DFT results

We ran r²SCAN on ZnYCsSe3 in #63 and found that its atomic volume is 31 Å3/atom. In experiments on it, the volume is 29.82 Å³/atom (153 K, diffraction). We ran r²SCAN on Sc2Ni2In in P4/mbm and found that its atomic volume is 17 Å3/atom. We ran r2SCAN+rVV10 on ZrTbSb in #139 and found that its atomic volume is 25 Å3/atom. We ran r²SCAN on RhThP in #187 and found that its atomic volume is 20 Å3/atom.